Calculated properties

At the r2SCAN meta-GGA level, Cr1 Zn7 (Fm-3m) shows a crystal density of 7.48 g cm⁻³ and an E$_{coh}$ of 1.73 eV atom⁻¹.
At the DD-r²SCANH with spin-orbit coupling level, Ge1 N4 Sn1 Zn2 (Pc) shows an energy by which the lowest direct gap exceeds the band gap with the DD-r2SCANH functional of 0.00 eV.
According to r²SCAN+rVV10, Bi2Se3 (Fddd) has a bulk elastic modulus of 30 GPa. As measured, Bi2Se3 (R-3m) has a bulk modulus of 32.9 GPa (powder, equation-of-state fit).
According to r²SCAN+D4, SiB2C4SOClF27 (P1) has a bulk elastic modulus of 6 GPa.
According to r2SCAN meta-GGA, Cr1 Fe1 Mn3 S5 (P3m1) has a maximum atomic magnetic moment μ$_{max}$ of 4.26 μB, a magnetisation μ$_{0M}$ of 0.00 T, an absolute DOS spin polarization at E$_{F}$ of 0.00 % and an energy gain of the FM state over the most stable alternative spin configuration of -120 meV per magnetic atom.
According to DFT (PBEsol), ScHfZnGa3Al10 (P4mm) has a crystal density of 4.84 g cm⁻³ and a total density of states (TDOS) at E$_{F}$ of 0.44 per eV per atom.
According to r²SCAN's bands fitted to HSE06's (with spin-orbit coupling), Ba1 Cu2 Ge1 Te4 (P3$_{1}$21) (temperature: 600, bands: hse06, carriers: electrons, doping: 19) has a band gap used in the calculation (HSE06 with spin-orbit coupling) of 0.70 eV.
According to r²SCAN+rVV10, Y2Be3B6O15 (Cc) has a rigidity modulus of 105 GPa and a Young's modulus (Y) of 259 GPa.
At the r²SCAN+rVV10 level, the (0001) facet of beta-arsenic telluride shows an ionization energy of 5.0 eV.
According to r²SCAN+rVV10, LiSr2Ge3 (Fddd) has a cell volume per atom of 25 A^3/atom.
According to r2SCAN meta-GGA, Be5 Pd1 (F-43m) has a computed band gap of 0.0 eV.
At the r2SCAN meta-GGA level, Al3 O8 Pb1 Si1 Tl1 (Pc) shows a magnetic moment per atom of 0.0 μ_B/atom.